Computed values

At the DFT (PBE) level, the rubidium copper titanium nitride RbCuTiN2 (space group P-4m2) shows a theoretical minimum vertical band gap of 1.247 eV.

According to MS2, a freestanding sheet of mercury zinc bromide HgZnBr4 (on the lattice of CdZnBr4) has a theoretical minimum vertical band gap of 2.434 eV.

When Se (P3121) is measured, the smallest direct gap is 1.95 eV (at an unstated temperature). At the DFT (r2SCAN) level, trigonal Se (space group P3121) shows a theoretical minimum vertical band gap of 1.506 eV.

At the hybrid DFT (HSE06) level, O1-nickel(IV) oxide (space group P-3m1) (-1.5% biaxial strain in the (0001) plane) shows a theoretical minimum vertical band gap of 2.724 eV.